Computed values

HSE06+D3(BJ) predicts that monoclinic zirconium(IV) molybdate (space group C2/m, #12) ([100]–[010] shear strain: +2.25%) has a theoretical band gap of 4.70 eV.
PBE0 predicts that orthorhombic SiH3I (space group Cmc21, #36) (external pressure of 4 GPa) has a theoretical band gap of 5.03 eV.
MN15-L predicts that orthorhombic Mg2HgZnTe4 (space group Pmm2, #25) has a theoretical band gap of 1.44 eV.
r2SCAN gives monoclinic Hg2Zn2STe3 (space group Pm, #6) (external pressure of 4 GPa) a theoretical band gap of 0.00 eV.
DD-r2SCANH gives orthorhombic CsSnH (space group Ama2, #40) ([010]–[100] shear strain: +0.75%) a theoretical band gap of 1.43 eV.
DD-PBE0 predicts that trigonal Sc2InN3 (space group P-3m1, #164) has a theoretical band gap of 1.74 eV.
HISS gives Ga2SeTe2 (space group Imm2) (at 4 GPa) a theoretical band gap of 1.89 eV. In experiments on Ga2SeTe2 (defect zincblende, vacancies without long-range order, F-43m) at ambient pressure, the band gap is 1.27 eV (optical transmission and reflectance).
r2SCAN+SOC gives tetragonal InGa2AlSb4 (space group I-4, #82) (uniaxial [110] strain of +1%) a theoretical band gap of 0.42 eV.
r2SCAN predicts that hexagonal TiMo3N4 (space group P-6m2, #187) has a theoretical band gap of 0.00 eV.
HSE06+D3(BJ) predicts that orthorhombic HgSbS3 (space group Cmc21, #36) (at the lattice parameters of InSbS3) has a theoretical band gap of 0.00 eV.
optPBE-vdW gives monoclinic SrCa5P3At3 (space group Cm, #8) a theoretical band gap of 1.80 eV.
HLE17 gives tetragonal indium monobismuthide (space group P4/nmm, #129) ([100]–[001] shear strain: +0.75%) a theoretical band gap of 0.00 eV.
HSEsol+SOC gives trigonal La2LuO3 (space group P-3m1, #164) a theoretical band gap of 0.00 eV.
HSE06 gives Ga6NP4As (space group P3m1) a theoretical band gap of 0.26 eV.
MN15 predicts that orthorhombic diarsenic triselenide (space group Pnma, #62) (at the lattice parameters of As2S3) has a theoretical band gap of 2.05 eV. In experiments on unstrained As2Se3 (phase not stated), the optical gap is 1.78 eV (single crystal, 298 K, photon energy where absorption coefficient is 100 cm-1).
MS-B86bl predicts that orthorhombic CaZr2SeO8 (space group Cmmm, #65) has a theoretical band gap of 1.22 eV.
LDA gives trigonal ordered PtS0.75Se1.25 (space group P3m1, #156) (under biaxial strain of +2% in the (0001) plane) a theoretical band gap of 0.00 eV.
HSE06+D3(BJ) gives Ag2CS3 (space group P21/m) a theoretical band gap of 0.68 eV.
evGW0@r2SCAN gives Be2Hg2STe3 (space group Pmm2) (-3% biaxial strain in the (001) plane, other dimensions held) a theoretical band gap of 1.20 eV.
HSE06+D3 gives γ-InSe (space group R3m) (+4.5% shear strain between [1-100] and [0001]) a theoretical band gap of 1.19 eV. Experimentally, unstrained InSe (γ, R3m) has a band gap of 1.26 eV (single crystal, 300 K, direct).
HSEsol predicts that trigonal ordered Si0.5Ge0.5 (space group P-3m1, #164) has a theoretical band gap of 0.68 eV. When Si0.5Ge0.5 (alloy, amorphous) is measured, the optical gap is 1.45 eV (film, hydrogenated a-Si,Ge:H, about 50 at.% Ge, glow discharge, Tauc plot).
RS-DDH gives monoclinic K4AuBr2Cl (space group P2/m, #10) (at the lattice parameters of Rb4AuBr2Cl) a theoretical band gap of 5.26 eV.
LAK gives Ti3Mo2 (space group R-3m) a theoretical band gap of 0.00 eV.
evGW@r2SCAN gives monoclinic BaSI (space group C2/m, #12) a theoretical band gap of 3.84 eV.
LDA gives LiCuSc2Te4 (space group I-42m) a theoretical band gap of 1.26 eV.
PBEsol predicts that Mg2ZnO3 (space group P3m1) has a theoretical band gap of 1.93 eV.
r2SCAN gives MgPb3Sn2Se6 (space group P3m1) (+5.4% shear strain between [11-20] and [1-100]) (remark: doubtful: the gap is so narrow that the bands may be crossed or inverted) a theoretical band gap of 0.08 eV.
PBEsol gives InGa2Sb3 (space group Pmm2) a theoretical band gap of 0.00 eV.
HSE12 predicts that Sr2Hg4AlInSi2 (space group C2) has a theoretical band gap of 0.00 eV.
evGW@r2SCAN gives tetragonal AgIn2AsS2 (space group I-4m2, #119) (external pressure of 2 GPa) a theoretical band gap of 0.77 eV.
HSE06 gives tetragonal B3N2P (space group I-4m2, #119) (external pressure of 3 GPa) a theoretical band gap of 2.39 eV.
TM predicts that monoclinic ScGaAl2N4 (space group P2/m, #10) has a theoretical band gap of 1.76 eV.